Tl4Ni7(PO4)6 (Cm): calculated and measured properties

Volume: experiment: 12.13 Å³/atom (diffraction) | calculated: r²SCAN+U 12.22 Å³/atom; r²SCAN+U+rVV10 12.04 Å³/atom